Simulation summary

monoclinic MgHg4Te5 (Cm, #8), In_Hg (site 3 of 4), 1 of 12 replaced by AM05 => calculated E_LUMO − E_HOMO 0.000 eV
hexagonal FrSnAs(10-10) (P63mc, #186), 7.3 Å thick film by DFT-HSE06 (remark: doubtful: it includes the strain energy of another functional's geometry) => surface energy γ 0.38 J m-2
trigonal InGaSeTe (P3m1, #156), two-dimensional crystal, 2-layer-thick film by DFT (LDA) (remark: doubtful) => E_vac − E_CBM 5.42 eV
Zn3SSe2 (I-4m2), (100) surface, 5.9 Å film by DFT-PBEsol => calculated electronic band gap 1.98 eV
rhombohedral Y2Ga3Al3(10-11) (R-3m, #166), 10.4 Å thick film by DFT-PBEsol => surface energy γ 1.13 J m-2
Pd3NiSe6 (R3), Br substituting for Se (site 1 of 2), 1 in 24 by DFT-PBEsol (remark: doubtful) => N(E) within ~0.4 eV of EF 0.496 states/eV per atom
orthorhombic GeF2 (P212121, #19), Pb_Ge, 1 of 8 replaced by DD-RSH-CAM => calculated largest spacing between adjacent energy levels near the Fermi level 6.681 eV, calculated E_LUMO − E_HOMO 6.681 eV
tetragonal Sc2InAlN4 (P4/mmm, #123) by DFT-PBEsol => stiffness matrix element C13 122.0 GPa, stiffness matrix element C33 334.0 GPa, stiffness matrix element C44 151.5 GPa, Hill-averaged Poisson ratio 0.218, longitudinal sound speed in the polycrystalline material 8.417 km s⁻¹, transverse acoustic velocity vT in polycrystalline form 5.054 km s⁻¹
LaPdCd (P31m), Li substituting for Pd (next to 3 Cd and 6 La), 1 in 9 by DFT-r2SCAN => N(E) within ~0.4 eV of EF 0.710 states/eV per atom
orthorhombic GaAl5P3Sb3 (Pmm2, #25), N_P (site 2 of 2), 1 of 6 replaced by DFT-HSE06 => substitutional energy 0.78 eV
Mg2HgSe3 (Cc), (010) surface, 6.4 Å film by DFT (LDA) => ionization potential 6.06 eV
V4Al5 (I4/mmm), Mn substituting for V, 1 in 12 by DFT-r2SCAN (remark: doubtful: the cells may be in different spin or electronic states, so their differences needn't come from the stated change) => N(E) within ~0.4 eV of EF 0.445 states/eV per atom, near-EF spin polarization -5.52 %, total spin magnetic moment of the cell 5.967 μB
Ba6PtAu2Zn (R3), neutral Pt interstitial, 30-atom cell by DFT-r2SCAN => N(E) within ~0.4 eV of EF 0.707 states/eV per atom
monoclinic Ca2RhGeSn(010) (C2/m, #12), 8.8 Å thick film by DFT-HSE06 (remark: doubtful: it includes the strain energy of another functional's geometry) => surface energy γ 1.01 J m-2
La4CuZn (P4/mmm), neutral Cu-on-Zn antisite, 24-atom cell, from the pure elements by MACE-MPA-0 (machine-learned potential) => energy of formation 0.37 eV
tetragonal Pt2NiGa (P4/mmm, #123), Sn_Ga, 1 of 8 replaced by DFT-PBEsol => substitutional energy 0.38 eV
rhombohedral ZrSHBr (R3m, #160), two-dimensional crystal, 2-layer-thick film by HSE06+D3(BJ) => calculated electronic band gap 1.43 eV
monoclinic SnSeS (Pc, #7) by DFT (LDA) => calculated electronic band gap 1.17 eV; vs measured: SnSeS (alloy, P-3m1): band gap 1.59 eV (nanostructure, diffuse reflectance)
In2TeS, sheet by DFT-HSE06 (remark: doubtful) => ionization potential 6.18 eV
trigonal NbV5(10-10) (P-3m1, #164), 11.1 Å thick film by DFT-r2SCAN => calculated electronic band gap 0.00 eV
YHfB4 (P-3m1) by r²SCAN+SOC => N(E) within ~0.4 eV of EF 0.214 states/eV per atom
tetragonal Sr2ScAg4Ge3 (P-4m2, #115) by DFT-r2SCAN => calculated electronic band gap 0.00 eV
rhombohedral InGaO2(11-20) (R-3m, #166), 9.0 Å thick film by TASK => E_vac − E_CBM 3.64 eV
monoclinic Al2TaNbO8 (Cm, #8), N_O (site 8 of 8), 12.5% N-doped by DFT-r2SCAN => total spin magnetic moment of the cell 1 μB, maximum site-projected spin moment 0.584 μB
trigonal NaRhS2(11-20) (P-3m1, #164), 7.2 Å thick film by HSE12s => ionization potential 5.41 eV
hexagonal TiZn3(0001) (P63/mmc, #194), 6.4 Å thick film by DFT-HSE06 => N(E) within ~0.2 eV of EF 0.544 states/eV per atom
EuGa (C2/m) by DFT-r2SCAN => total magnetic moment per atom 3.49 μB/atom
tetragonal Ru4Co5 (I4/mmm, #139) by DFT-r2SCAN => N(E) within ~0.4 eV of EF 0.966 states/eV per atom, near-EF spin polarization -19.20 %, maximum site-projected spin moment 1.990 μB
trigonal Hf2NbS3Te3 (P3m1, #156), Sb_Te (site 2 of 3), 1 of 12 replaced by rev-vdW-DF2 => N(E) within ~0.4 eV of EF 0.445 states/eV per atom
tetragonal Zn2OS (I-42d, #122) by SevenNet-0 (machine-learned potential) => average volume per atom 15.8 Å³/atom
rhombohedral PtSSe (R-3m, #166) by optB88-vdW => average volume per atom 20.9 Å³/atom
Fe2Rh8Zn2Sn3Pb (I4/mmm) by DFT-HSE06 (remark: doubtful: it includes the strain energy of another functional's geometry) => formation energy -0.57 eV per atom